Compound & Space group & Case & measured & Method & Remark & Result \\
\hline
rock salt magnesium monoxide & - & - & band gap 7.8 eV (rock-salt, approximate) & GGA-PBEsol & - & computed band gap 4.63 eV \\
Ba3SrMn4O12 & P-3m1, No. 164 & - & - & HSE & not the ground state & largest spin moment on one atom 3.021 μB \\
SrZrPd2Bi2 & R3m, No. 160 & - & - & PET-OMat-S (machine-learned potential) & without LO-TO splitting & highest zone-center phonon 182 cm-1 \\
InBN2 & P3m1, No. 156 & - & - & GGA-PBEsol & - & volume 10.3 Å³/atom \\
Cs2PtI6 (cesium hexaiodoplatinate(IV)) & Fm-3m, No. 225 & ε_biax = +1.2% in the (001) plane & - & r²SCAN & - & density 5.184 g/cm³; mean distance to the nearest neighbour 3.011 Å; shortest distance from Cs to its first shell of neighbours 4.096 Å; longest distance from Cs to its first shell of neighbours 4.142 Å; strain normal to the (001) plane -1.225 % \\
cubic trilithium antimonide & - & - & Li3Sb (Fm-3m): smallest direct gap 3.1 eV (film, optical) & DFT-LDA & - & computed smallest direct gap 2.631 eV \\
Hf2ZrGeO8 & Cm, No. 8 & - & - & GGA-PBEsol & - & computed smallest direct gap 2.865 eV \\
CaF2-type nickel disilicide & - & - & - & PW91 & - & density of states within about 0.2 eV of the Fermi level 0.304 states/eV per atom; mean Fermi velocity 6.903 10⁵ m/s \\
Cs2Ag2TiTe4 & P4_2/mcm, No. 132 & - & - & PET-MAD-S 1.6 (machine-learned potential) & - & formation energy -0.90 eV/atom \\
alpha-caesium lead triiodide & Pm-3m, No. 221 & - & CsPbI3 (Pnma): formation enthalpy -538.9 kJ/mol (solution calorimetry in DMSO) & AM05 & - & formation energy -1.31 eV/atom \\
cuprite (red copper oxide) & - & ε_biax = +0.75% in the (001) plane & - & BLYP & - & energy relative to the unstrained cell 0.333 meV/atom; mean in-plane stress, positive in tension 0.447 GPa \\
MgZn3Se4 & Cm & - & - & HSEsol & - & computed smallest direct gap 2.547 eV \\
TiVO4 & P2_1/c, No. 14 & - & - & GGA-PBEsol & - & density of states within about 0.4 eV of the Fermi level 0.449 states/eV per atom; spin polarisation near the Fermi level 77.11 %; largest spin moment on one atom 0.907 μB \\
AuPb2Sn2 & Ccc2 & +2% biaxial strain in the (001) plane & - & r²SCAN & - & computed band gap 0.00 eV \\
RuFeAl2 & P4/mmm, No. 123 & - & - & r²SCAN & doubtful & largest spin moment on one atom 2.055 μB \\
Sr4As2O & I4/mmm, No. 139 & - & - & HSE06@PBE & - & computed band gap 1.99 eV \\
InCl3 (indium trichloride) & - & atomically thin sheet, at the lattice parameters of InBr3 & - & GGA-PBEsol & - & computed band gap 3.58 eV \\
ordered Hf0.5Ti0.5O2 & P2_12_12, No. 18 & - & - & GGA-PBEsol & - & hole mass (harmonic mean over directions) 1.982 m_e \\
Mn6AgZnN2 & P4/mmm & - & - & SevenNet-0 (machine-learned potential) & - & elastic constant C44 31.54 GPa \\
CoAgCu2Al6 & P3m1, No. 156 & +6.75% shear, axes [1-100] and [11-20] & - & PET-OMAD-S (machine-learned potential) & - & energy relative to the unstrained cell 11.84 meV/atom; shear stress 3.695 GPa \\
ordered Sn0.0625Ge0.0625Si0.875 & P-42m, No. 111 & - & - & PET-MAD-S 1.6 (machine-learned potential) & - & volume 21.1 Å³/atom \\
Mn3FeSi2O8 & P2_1, No. 4 & - & - & PBE+U & - & magnetic moment 0.07 μB/atom \\
CoCl2 (cobaltous chloride) & C2/m, No. 12 & - & CoCl2 (R-3m): volume 21.09 Å³/atom (diffraction) & rVV10 & - & volume 20.8 Å³/atom \\
KCo2Mg9 & P6/mmm, No. 191 & - & - & MACE-MPA-0 (machine-learned potential) & - & formation energy 0.11 eV/atom \\
Na3AsS4 (sodium tetrathioarsenate) & P-43m, No. 215 & - & - & GGA-PBEsol & - & lowest optical phonon at the zone centre (negative if imaginary) -27.17 cm⁻¹; mean electronic relative permittivity 2.312; long-wavelength refractive index (mean over directions) 1.520; birefringence (extraordinary less ordinary index) 0.000 \\
Mn2SSe & P3m1 & +0.8% biaxial strain in the (10-10) plane & - & GGA-PBE & not the ground state & volume 24.7 Å³/atom \\
Bi3TeSe2 & P-3m1 & - & - & PET-OMat-S+D3(BJ) (machine-learned potential) & - & formation energy -0.26 eV/atom \\
Ga3Al2NAs4 & R3m, No. 160 & - & - & MACE-MPA-0 (machine-learned potential) & - & elastic constant C44 26.26 GPa \\
ordered Pb3P0.5As1.5 & R-3m, No. 166 & - & - & GGA-PBE & doubtful & density of states at the Fermi level 0.140 states/eV per atom \\
ordered Hf0.5Zr0.5O2 & P-4m2, No. 115 & - & - & HSE06@PBE & - & computed band gap 6.29 eV \\
Hf4CN2 & I4/mmm, No. 139 & - & - & r²SCAN & - & computed band gap 0.00 eV \\
SrRuO3 & I4/mcm & - & SrRuO3 (orthorhombic perovskite, Pnma): saturation moment per atom 0.32 μB (single crystal, magnetization) & GGA-PBE & - & magnetic moment 0.36 μB/atom \\